C$_{28}$H$_{18}$N$_2$O$_2$ (P2$_1$/c) (at a pressure of 1.5 GPa) was studied in HSE06+D3(BJ), where its theoretical E$_g$^dir equals 0.925 eV. In experiments on C28H18N2O2 (P21/c), the optical gap is 1.7 eV (film, UV-vis absorption edge).

Within HSE06+D3, 3R-MoS$_2$ (+1.5% [1$\bar{1}$00]/[0001] shear strain) is found to have a theoretical E$_g$^dir of 2.287 eV, a directionally averaged hole effective mass (harmonic mean) of 0.712 m0, an E$_{strained}$ − E$_{unstrained}$ of 0.198 meV per atom and a τ$_{shear}$ of 0.213 GPa. Experiment gives unstrained MoS2 (2H, P63/mmc) a hole mass of 0.8 m_e (in the basal plane, 20 K, ARPES).